Simulation summary

- Sc2Cu2Sr3O5S2 (I4/mmm, #139): r²SCAN heat of formation -2.65 eV atom⁻¹
- klockmannite CuSe (P63/mmc): r²SCAN mean atomic volume 19.9 Å^3/atom; vs expt.: volume 19.31 Å³/atom (diffraction)
- WNiBa2O6 (Fm-3m, #225): r²SCAN+D3 sound velocity, longitudinal 5.71 km/s, shear-wave speed 3.18 km/s, Debye temperature 447 K
- α-Al2SrO4: HSE06 heat of formation -3.17 eV atom⁻¹; vs expt.: formation enthalpy -2325 kJ/mol (298 K, Barin's thermochemical tables)